TaNbS (No. 129) by DFT-r2SCAN => formation energy -0.69 eV per atom
Tl2ThTe3 (No. 70) by r2SCAN+rVV10 => average volume per atom 36.9 A^3/atom
Pb8Tb18RuI18 (No. 164) by r2SCAN+rVV10 (remark: 4f moments left out; the magnetic order is undecided) => max. atomic moment 0.09 Bohr magnetons, volume magnetization μ0M 0.01 T, unsigned degree of spin polarisation at EF 11 %
L12 ScPt3 (Pm-3m) by revTPSS => average volume per atom 15.5 A^3/atom [experiment: volume = 15.50 Å³/atom (diffraction)]
(0001)-oriented Y4Rh3O4(OH)2Se2S2 surface (No. 164) by r2SCAN+D4 => surface energy σ 0.24 J/m²
(3-2-12)-oriented Sr6MgTh6F30 surface (No. 148) by r2SCAN+rVV10 (remark: perhaps lowered by a distortion) => surface energy σ 0.77 J/m²
Ti4VC2N3 (No. 166) by DFT-r2SCAN => density ρ 5.40 g/cm^3, formation energy with respect to competing phases 18 meV atom⁻¹, atomization energy per atom 6.78 eV per atom, N(EF) 0.32 per eV per atom
Mg5RhPd5Pb (No. 65) by DFT-r2SCAN => magnetic moment per atom 0.00 μ_B/atom
CaPd2Zn4 (P42/mnm) by DFT-r2SCAN => shear modulus μ 28 GPa, E 77 GPa
tristrontium silicate (No. 130) by a calculation of Ce³⁺'s light (r2SCAN+U ΔSCF and a learned potential's force constants) => width of each of the two Ce³⁺ emission bands at room temperature 289 meV
In2GeI8 (C2/m) by r2SCAN+rVV10 => shear modulus μ 6 GPa, E 15 GPa
lead pyroarsenate (No. 12) by DFT-HSE06 => calculated smallest valence-to-conduction band separation at the same k-point 3.66 eV